Simulation summary

[DFT (LDA)] Sr in No. 229: mean atomic volume = 46.3 A^3/atom; vs expt.: Sr (Fm-3m): volume = 56.32 Å³/atom (diffraction)
[DFT (PBEsol)] cubic BaSnO3 in Pm-3m: ω_max(Γ) of the simulation cell = 743.2 cm⁻¹
[vdW-DF-C09] Ag4BrClI2 in I4mm, sheet, 2 layers (remark: doubtful): ionisation energy = 6.36 eV
[DFT (LDA)] TaNbN2 (11-20) surface in No. 187, thickness t = 8.8 Å: work function Φ = 4.52 eV
[DFT (r2SCAN)] Li5TiNAs2 in No. 123, Ti-site Zr, 1 in every 4 substituted: DOS within ~0.4 eV of EF = 0.123 states/eV per atom
[RPBE] YSc2N3 (110) surface in No. 139, thickness t = 9.3 Å: ionisation energy = 2.71 eV
[HSE06@PBE] wurtzite InP (10-10) surface in No. 186, thickness t = 3.6 Å: computed direct gap Eg,dir = 2.334 eV; vs expt.: InP (P63mc): band gap = 1.42 eV (nanostructure, 300 K, photoluminescence)
[revPBE] rutile MnF2, neutral vacant F site, cell size N_atoms = 24: net spin magnetic moment per cell = 1 μB, largest local magnetic moment (spin contribution) = 4.488 μB
[DFT (PBE)] AlIn5WO12 in No. 1: average distance between Al and its 6 nearest neighbours = 2.072 Å
[DFT (LDA)] Ru, slab model of the (0001) surface, t ≈ 13 Å, outermost Ru atoms replaced with Pt: DOS within ~0.2 eV of EF = 0.948 states/eV per atom
[r²SCAN+SOC] InGaSe2 in No. 160 (remark: doubtful: it includes the strain energy of another functional's geometry): heat of formation = -0.65 eV per atom
[DFT (PBEsol)] Ca2Si2As3Br3 in Cm, (010) surface, 6.2 Å film: conduction band minimum below the vacuum level = 3.97 eV
[DFT (PBE)] CaMgGe (110) surface in No. 216, thickness t = 4.8 Å: ionisation energy = 3.30 eV
[DFT (PBEsol)] Fe3Mo in No. 225: net magnetic moment μ = 1.39 μB/atom
[DFT (PBEsol)] Sc2In in P63/mmc, (11-20) surface, 5.0 Å film: surface energy σ = 1.23 J m⁻²
[hybrid DFT (HSE06)] GeBi2Se4 in R3m, sheet, 2 layers: computed band-gap energy = 0.00 eV
[DFT (r2SCAN)] TaNb4N5 in No. 187: DOS within ~0.4 eV of EF = 0.090 states/eV per atom
[DFT (PBE)] InTe, slab model of the (001) surface, t ≈ 9 Å, outermost In atoms replaced with Ga (remark: doubtful): work function Φ = 4.42 eV
[DFT (PBE)] Co2Ni3Cu2 in No. 160: mean atomic volume = 11.2 A^3/atom
[hybrid DFT (HSE06)] ZnCdNi4O8 in No. 216: largest local magnetic moment (spin contribution) = 1.143 μB
[PBE+D3(BJ)] NbSnS4 in P2/m: DOS within ~0.4 eV of EF = 0.357 states/eV per atom
[DFT (LDA)] L12 PtAu3, Pt-site Ni, 1 in every 8 substituted (remark: doubtful: it includes the strain energy of another functional's geometry): ΔE_sub = 0.32 eV
[DFT (PBEsol)] PdSeS (001) surface in No. 14, thickness t = 11.3 Å: surface energy σ = 0.69 J m⁻²
[PBE+D3(BJ)] VCl3 in R-3, sheet, 2 layers: cleaving energy = 0.24 J m⁻²
[EAM (force field)] AgAl3 (100) surface in No. 12, thickness t = 14.3 Å: surface energy σ = 0.96 J m⁻²
[DFT (r2SCAN)] arsenopyrite-type CoSb2 (001) surface, thickness t = 11.5 Å: work function Φ = 4.53 eV
[DFT (PBE)] Ni2InSn (110) surface in No. 225, thickness t = 6.7 Å: average distance from each atom to its closest neighbor = 2.684 Å, z_max − z_min of the slab's atomic positions = 4.974 Å, shortest interatomic distance = 2.606 Å
[DFT (r2SCAN)] AuCrS2 in R-3m, neutral O interstitial, 28-atom cell: net spin magnetic moment per cell = 21 μB, largest local magnetic moment (spin contribution) = 3.050 μB
[DFT (r2SCAN)] WMoTe4 in No. 8, free-standing 2D crystal, number of layers: 1: ionisation energy = 4.94 eV
[HSE06@PBE] alpha-GeSe in Pnma: computed band-gap energy = 1.13 eV; vs expt.: band gap = 1.1 eV (orthorhombic, indirect)
[DFT (PBEsol)] Li2AlInTe4 in No. 82: heat of formation = -0.62 eV per atom
[DFT (LDA)] Cd2SiGeAs4 in No. 82: mean atomic volume = 23.8 A^3/atom